crystal, space group, method, remark, result, experiment
Nb3Sb4Te3 (321), "Im-3m, cubic", r²SCAN, -, surface energy σ 0.88 J m⁻², -
rubidium vanadium oxide (RbVO3), "Pbcm, orthorhombic", r²SCAN, -, magnetic moment 0.00 μ_B/atom, -
4H polytype of SiC containing 10^17.9 Al dopant atoms/cm³ after growth at 1900 °C in a 10^−1 bar hydrogen ambient with anion share 1, -, VASP (PBEsol with hybrid band edges), "hydrogen from H2 or its compound with the anion, whichever gives it the lower chemical potential", log₁₀(p/cm⁻³) 15.82; base-10 logarithm of the compensating charge per cubic centimeter 14.13; thermodynamic supersaturation -1.47 eV, -
Br2ClCsSn, "Pnma, orthorhombic", HSE06, -, calculated energy gap 3.55 eV, "Br2ClCsSn (alloy, Pm-3m): band gap = 2.1 eV (diffuse reflectance)"